First-principles data

BaSr₂Sn₃O₉ in P4/mmm, no. 123 / DFT-LDA / mean atomic volume: 13.4 Å3/atom
Sc₃Y₃AlN₇ in Cm, no. 8 / DFT (PBEsol) / E_form: -1.79 eV atom⁻¹
Ga₂BiSbSe₃Te₃, sheet / DFT-LDA (remark: doubtful) / VBM depth below vacuum: 5.55 eV
TlIn2 in P6/mmm / DFT (PBEsol) / mean atomic volume: 27.1 Å3/atom
Nb₃Sn (triniobium tin) in Pm3̄m, no. 221 / DFT (PBE) / E_form: -0.08 eV atom⁻¹; vs lab value: NbSn0.3333 (alloy, Pm-3n): formation enthalpy = -21.59 kJ/mol (298 K, Knudsen effusion mass spectrometry at high temperature)
In₂Ga₃P₄As in Imm2, no. 44, biaxial ε∥ = -1.6%, (010) plane / DFT (PBE) / calculated bandgap: 0.73 eV
MgIn₃ in Pm3̄m, no. 221 / SCAN / near-Fermi-level density of states (DOS, window half-width ≈ 0.2 eV): 0.356 states/eV per atom / ⟨vF⟩: 13.23 10⁵ m/s
WMoSe2Te2 in P-6m2, -1.2% biaxial strain in the (0001) plane / DFT-LDA / hole conductivity effective mass (directional harmonic mean): 0.570 m_0 / ΔE vs. the undeformed cell: 4.371 meV per atom / average in-plane stress (tensile positive): -2.586 GPa
InGa₄AlN₆ in P3m1, no. 156 / PET-MAD-S 1.6 (machine-learned potential) / E_form: -0.69 eV atom⁻¹
AuIn3 in P63/mmc, on the lattice of NiIn3 / DFT-LDA (remark: doubtful) / near-Fermi-level density of states (DOS, window half-width ≈ 0.2 eV): 0.394 states/eV per atom
Mo₆NiSe₈ in R3̄, no. 148 / MACE-MPA-0 (machine-learned potential) (remark: without LO-TO splitting) / highest Γ-point phonon frequency: 279 1/cm
Ni₂H in R3̄m, no. 166, AFM stacking of FM (0001) layers / DFT (PBE) / total magnetic moment per atom: 0.00 μB/atom
In3GaP4 in I-43m / PET-MAD-S 1.6 (machine-learned potential) (remark: without LO-TO splitting) / highest Γ-point phonon frequency: 315 1/cm
WV₂MoO₁₀ in P4̄, no. 81 / mBJ / total magnetic moment per atom: 0.14 μB/atom
wurtzite cuprous chloride, +0.8% uniaxial deformation along [11̄00] / r²SCANh (remark: doubtful: it includes the strain energy of another functional's geometry) / ΔE vs. the undeformed cell: 0.367 meV per atom
B5AlN6 in R3 / HSE06@PBE / calculated bandgap: 6.62 eV